{"compound": "L12 CoPd₃", "method": "GGA-PBE", "density of states N(E) averaged over approximately E_F ± 0.4 eV [states/eV per atom]": 1.438, "spin polarisation near the Fermi level [%]": -62.52, "max. atomic spin moment m_s [μ_B]": 2.051, "expt.": "CoPd3 (phase not stated): ordered moment 2 μB (for Co, neutron diffraction)"}
{"compound": "BaNCSCl", "space_group": "P21/m", "system": "(010) surface, 9.1 Å film", "method": "PBEsol+D3(BJ)", "CBM depth below vacuum [eV]": 1.8}
{"compound": "trigonal MgGeN₂ (magnesium germanium nitride)", "space_group": "#156", "system": "(112̄0) surface, 9.6 Å thick film", "method": "HSE06@PBE", "computed band gap [eV]": 2.1, "expt.": "MgGeN2 (Pna21): band gap 4.28 eV (film, optical transmittance)"}
{"compound": "rhombohedral ordered LiAgCl₁.₅Br₀.₅", "space_group": "#160", "method": "revPBE+D3(BJ)", "computed band gap [eV]": 2.8}